Calculated properties

r2SCAN+SOC run on BaHfP2 (space group R-3m) finished: cell volume per atom = 24.5 Å³/atom
HSE06+D3 run on C26H18Se2 (space group P-1), external pressure of 4 GPa finished: cell volume per atom = 8.8 Å³/atom; vs measured: C26H18Se2 (P-1) at ambient pressure: volume 11.06 Å³/atom (292 K, diffraction)
PET-OMat-S (machine-learned potential) run on RuCo5 (space group Cmmm) finished: cell volume per atom = 11.4 Å³/atom
PBEsol run on LuCo2Ga2 (space group I4/mmm) finished: cell volume per atom = 15.3 Å³/atom
r2SCAN+D3(BJ) run on TaI3Br (space group C2/m) finished: cell volume per atom = 34.7 Å³/atom
GFN1-xTB (tight binding) run on Ti2CN (space group C2/m), -1.5% axial strain in the [100] direction finished: cell volume per atom = 9.5 Å³/atom
r2SCAN run on Sr2Ga2O5 (space group Immm) finished: cell volume per atom = 20.8 Å³/atom
HSE06 run on phenacite-type germanium(IV) nitride, +3% equibiaxial strain in (11-20) finished: cell volume per atom = 12.7 Å³/atom
r2SCAN+rVV10+SOC run on MgIr2Sn2 (space group Pmmn) finished: cell volume per atom = 18.6 Å³/atom
HSE06 run on Ti3HfO (space group Pm-3m) finished: cell volume per atom = 15.0 Å³/atom
PET-MAD-S 1.6 (machine-learned potential) run on Fr2Pd2Br3Cl3 (space group R-3m) finished: cell volume per atom = 27.4 Å³/atom
mBEEF run on Hg3ZnS2Se2 (space group Cmm2), -1% axial strain in the [100] direction finished: cell volume per atom = 25.9 Å³/atom
r2SCAN run on NbCo4Al3 (space group I4/mmm), +2% equibiaxial strain in (001) finished: cell volume per atom = 12.5 Å³/atom
PBEsol run on Ta2WSi3C6 (space group P3m1) finished: cell volume per atom = 11.9 Å³/atom
rVV10 run on bromine (Br) (space group Cmce) finished: cell volume per atom = 30.9 Å³/atom; vs measured: volume 33.99 Å³/atom (250 K, diffraction)
SevenNet-l3i5 (machine-learned potential) run on Cu4Co8Sn3Si (space group R-3m) finished: cell volume per atom = 12.7 Å³/atom